Simulation summary

## Cd2AsCl in P3m1
PET-MAD-S 1.6 (machine-learned potential) results
frequency of the lowest Γ-point optical mode (negative values denote imaginary frequencies): 34.49 1/cm

## PtNiSi2 (010) in Pmn21, 5.4 Å film
LDA results
remark: doubtful: it includes the strain energy of another functional's geometry
specific surface energy: 2.32 J/m²

## RhCo (11-20) in P-6m2, 7.9 Å film
PBEsol results
mean NN distance: 2.452 Å
slab thickness between the outermost nuclei: 6.534 Å
shortest interatomic distance: 2.384 Å

## L10 NiFe in P4/mmm
SevenNet-0 (machine-learned potential) results
average volume per atom: 11.3 A^3/atom
measured: volume = 11.49 Å³/atom (diffraction)

## epsilon-Cu3Sn (100) in Pmmn, 6.3 Å film
LDA results
WF: 4.88 eV

## In2GaSb3 in Imm2, (010) surface, 13.5 Å film
HSE03 results
ionization potential (IP): 4.70 eV

## Hf2S3Se in P3m1, neutral Se vacancy (VSe), 24-atom cell
PBEsol results
remark: doubtful
total spin moment ms of the cell: 0.007 μB

## copper antimony disulfide (CuSbS2) in Pnma, (100) facet, 6.0 Å film
PBE+D3(BJ) results
remark: doubtful: it includes the strain energy of another functional's geometry
specific surface energy: 0.67 J/m²